First-principles data

When Zr2TiO6 [P-3m1, trigonal] (P = 6 GPa) is calculated with DFT-PBE, the lattice constant a is 3.551 Å, the lattice constant c is 8.533 Å, the density is 5.815 g/cm³, the mean distance to the nearest neighbour is 2.114 Å, the shortest distance from Zr to its first shell of neighbours is 2.161 Å and the longest distance from Zr to its first shell of neighbours is 2.249 Å. We ran DFT-PBE on K2NaNb3O9 [P3m1, trigonal] and found that its lattice constant a is 5.696 Å, its lattice constant c is 7.018 Å, its density is 4.413 g/cm³ and its mean distance to the nearest neighbour is 2.055 Å. We ran PBE+D3(BJ) on antimony telluride (Sb2Te3) [R-3m, rhombohedral] and found that its lattice constant a is 4.264 Å, its lattice constant c is 29.74 Å, its density is 6.662 g/cm³, its mean distance to the nearest neighbour is 3.029 Å, its shortest distance from Te to its first shell of neighbours is 3.000 Å and its longest distance from Te to its first shell of neighbours is 3.145 Å. Measurements on Sb2Te3 (R-3m) find a = 4.26 Å (rhombohedral tetradymite type) and a density of 6.29 g/cm³ (solid at its melting point). When Sc3In2N5 [R-3m, rhombohedral] (under biaxial strain of +3% in the (0001) plane) is calculated with DFT-PBEsol, the lattice constant a is 3.331 Å, the lattice constant c is 38.27 Å, the density is 5.886 g/cm³, the mean distance to the nearest neighbour is 2.289 Å, the shortest distance from In to its first shell of neighbours is 2.347 Å and the longest distance from In to its first shell of neighbours is 2.349 Å.